* Ba2SeICl in P3m1, #156: HSE06 theoretical minimum direct energy gap 3.98 eV, theoretical Eg^SOC 3.87 eV, theoretical direct gap Eg,dir with spin-orbit coupling included 3.92 eV
* RbTaOBr2Cl2 in C2, #5: HSE06 theoretical minimum direct energy gap 3.38 eV, theoretical Eg^SOC 3.23 eV, theoretical direct gap Eg,dir with spin-orbit coupling included 3.23 eV
* KLiFe2I8 in C2/m: r²SCAN+U+rVV10 theoretical minimum direct energy gap 1.42 eV, theoretical Eg^SOC 1.16 eV
* Rb3Nd(BO3)2 in P-3m1: r2SCAN (remark: 4f levels left out) theoretical minimum direct energy gap 3.33 eV
* Ca3SiN3F in C2/c, #15: HSE06 theoretical minimum direct energy gap 3.69 eV, theoretical Eg^SOC 3.64 eV
* calcium vanadium fluoride (CaVF6) in P-1, #2: HSE06 theoretical minimum direct energy gap 3.37 eV
* cesium lithium thorium oxide (CsLiThO3) in Cmcm, #63: HSE06 theoretical minimum direct energy gap 5.39 eV, theoretical Eg^SOC 5.03 eV, theoretical direct gap Eg,dir with spin-orbit coupling included 5.12 eV
* strontium selenide (SrSe3) in P-42_1m, #113: r²SCAN+rVV10 theoretical minimum direct energy gap 1.43 eV
* barium gold arsenide (Ba2AuAs) in Fm-3m, #225: HSE06 theoretical minimum direct energy gap 1.23 eV, theoretical Eg^SOC 0.86 eV, theoretical direct gap Eg,dir with spin-orbit coupling included 1.16 eV
* Au2Ga2Se3S in C2: HSE06 theoretical minimum direct energy gap 2.36 eV, theoretical Eg^SOC 2.15 eV, theoretical direct gap Eg,dir with spin-orbit coupling included 2.31 eV
* CsNaCeS3 in P21/m: HSE06 theoretical minimum direct energy gap 2.37 eV, theoretical Eg^SOC 2.16 eV
* C7H8O9PbS in P-1: HSE06 theoretical minimum direct energy gap 4.34 eV, theoretical Eg^SOC 4.26 eV, theoretical direct gap Eg,dir with spin-orbit coupling included 4.28 eV
* Rb2F3 in Cmc21: r2SCAN theoretical minimum direct energy gap 1.08 eV
* YAgSiS4 in P2_1/m, #11: HSE06 theoretical minimum direct energy gap 2.88 eV, theoretical Eg^SOC 2.87 eV; vs experiment: YAgSiS4 (P21/c): band gap = 3.18 eV
* AgSbS2 (silver antimony disulfide) in Pnma, #62: HSE06 theoretical minimum direct energy gap 1.98 eV, theoretical Eg^SOC 1.92 eV, theoretical direct gap Eg,dir with spin-orbit coupling included 1.95 eV; vs experiment: AgSbS2 (miargyrite, monoclinic, Cc): band gap = 1.72 eV (powder, diffuse reflectance spectroscopy)
* ordered Cs0.5Rb1.5TlF3 in C2/m, #12: HSE06 theoretical minimum direct energy gap 5.35 eV, theoretical Eg^SOC 5.08 eV, theoretical direct gap Eg,dir with spin-orbit coupling included 5.11 eV